First-principles data

According to r²SCAN, In3La in #221 has a ħω_p of 6.0 eV, a root-mean-square Fermi velocity of 0.79 ×10⁶ m/s, a DOS at E_F summed over both spin channels of 0.58 per eV per atom, an electron-phonon coupling strength of 0.58, an electron–phonon transport coupling constant λ_tr of 0.58 and a phonon energy ħω where cumulative λ_tr(ω) reaches λ_tr/2 of 9.3 meV. In the lab, it shows an electron–phonon coupling constant of 0.44 (by McMillan's formula, from Tc and heat capacity).
At the PBEsol + SOC level, Sc4C2SbSe in #187 shows a ħω_p of 3.2 eV, a root-mean-square Fermi velocity of 0.54 ×10⁶ m/s, an ω_log of 9.7 meV, a root-mean-square phonon energy ħω_2 weighted by electron–phonon coupling of 21 meV, a λ⟨ω²⟩ of 150 meV² and a phonon energy at 50% of the integrated e-ph coupling strength λ of 7.3 meV.
According to r²SCAN, Ir2BaP2 in #139 has a ħω_p of 4.3 eV, a root-mean-square Fermi velocity of 0.54 ×10⁶ m/s, an ω_log of 16 meV, a root-mean-square phonon energy ħω_2 weighted by electron–phonon coupling of 23 meV, a λ⟨ω²⟩ of 310 meV² and a phonon energy at 50% of the integrated e-ph coupling strength λ of 15 meV.
At the r²SCAN level, Ru2BaP2 in #139 shows a plasma energy ħω_p along a of 3.7 eV and a plasma energy along the c axis of 2.6 eV.
At the r²SCAN level, o-MAX AlMo2TiC2 shows a ħω_p of 3.3 eV, a root-mean-square Fermi velocity of 0.32 ×10⁶ m/s, an ω_log of 25 meV, a root-mean-square phonon energy ħω_2 weighted by electron–phonon coupling of 35 meV, a λ⟨ω²⟩ of 710 meV² and a phonon energy at 50% of the integrated e-ph coupling strength λ of 23 meV.
At the PBEsol + SOC level, InBi2Se4 in #166 shows a ħω_p of 3.4 eV, a root-mean-square Fermi velocity of 0.38 ×10⁶ m/s, an ω_log of 7.3 meV, a root-mean-square phonon energy ħω_2 weighted by electron–phonon coupling of 8.8 meV, a λ⟨ω²⟩ of 200 meV² and a phonon energy at 50% of the integrated e-ph coupling strength λ of 7.4 meV.
According to r²SCAN, chromium tetraboride (CrB4) in #58 has a plasma energy ħω_p along a of 2.8 eV, a plasma frequency along the b axis of 2.2 eV and a plasma energy along the c axis of 1.2 eV.
According to r²SCAN, hexagonal NiMg2 in #180 has a ħω_p of 4.1 eV, a root-mean-square Fermi velocity of 0.49 ×10⁶ m/s, a DOS at E_F summed over both spin channels of 0.47 per eV per atom, an electron-phonon coupling strength of 0.27, an electron–phonon transport coupling constant λ_tr of 0.28 and a phonon energy ħω where cumulative λ_tr(ω) reaches λ_tr/2 of 14 meV.